DFT results

compound; symmetry; system; theory; result; experiment
InAlO₃; Cm; -; SevenNet-0 (machine-learned potential); "Hill shear modulus 32.11 GPa; VRH Young's modulus 90.04 GPa; Γ-point frequency of the computational cell's topmost phonon branch 736.1 cm^-1; VRH Poisson's ratio 0.402; polycrystalline longitudinal sound velocity 6.058 km/s; v_t (polycrystal) 2.450 km/s"; -
Y₂MnNiO₆; P6̄m2; superlattice with a 1 + 1 repeat; PET-OMat-S (machine-learned potential); "Hill shear modulus 64.58 GPa; VRH Young's modulus 168.7 GPa; Γ-point frequency of the computational cell's topmost phonon branch 716.9 cm^-1; VRH Poisson's ratio 0.306; polycrystalline longitudinal sound velocity 6.753 km/s; v_t (polycrystal) 3.569 km/s"; -
Hf2TaNbC2N2; R3m; 1 + 1 superlattice; PET-OMat-S (machine-learned potential); "Hill shear modulus 149.1 GPa; VRH Young's modulus 376.5 GPa; elastic stiffness c11 465.6 GPa; elastic stiffness c12 161.0 GPa; elastic stiffness c13 172.1 GPa; elastic stiffness c33 433.1 GPa"; -
Si3Ge3Sn2; Pm; 1 + 1 superlattice; MACE-MPA-0 (machine-learned potential); "Hill shear modulus 31.17 GPa; VRH Young's modulus 80.42 GPa; VRH Poisson's ratio 0.290; empirically predicted hardness H_V 4.707 GPa; polycrystalline longitudinal sound velocity 4.855 km/s; v_t (polycrystal) 2.640 km/s"; -
Zn3Cd3S2Se2Te2; Pc; 2 + 2 superlattice; PET-OMat-S (machine-learned potential); "Hill shear modulus 20.23 GPa; VRH Young's modulus 53.11 GPa"; -
fluorite-type SrCl₂; Fm3̄m; -; PET-MAD-S 1.6 (machine-learned potential); "Hill shear modulus 14.91 GPa; VRH Young's modulus 39.65 GPa; elastic stiffness c11 74.93 GPa; elastic stiffness c12 20.72 GPa; elastic stiffness c44 9.76 GPa; VRH Poisson's ratio 0.330"; shear modulus = 14.34 GPa (fluorite, single crystal, 300 K, isotropic Hill average from single-crystal elastic constants, ultrasonic pulse), C11 = 70.2 GPa, C12 = 16.4 GPa (195 K, ultrasonic pulse echo), C44 = 9.72 GPa (195 K, ultrasonic pulse echo), Poisson's ratio = 0.328 (fluorite, 300 K, Hill average from single-crystal constants, resonance)
TiCrCoNiSb₂; R3m; superlattice with a 1 + 1 repeat; SevenNet-l3i5 (machine-learned potential); "Hill shear modulus 43.83 GPa; VRH Young's modulus 117.1 GPa; elastic stiffness c11 176.3 GPa; elastic stiffness c12 89.17 GPa; elastic stiffness c13 91.62 GPa; elastic stiffness c33 173.4 GPa"; -
Au₂AgIn; Pmm2; -; PET-MAD-S 1.6 (machine-learned potential); "Hill shear modulus 15.20 GPa; VRH Young's modulus 42.97 GPa"; -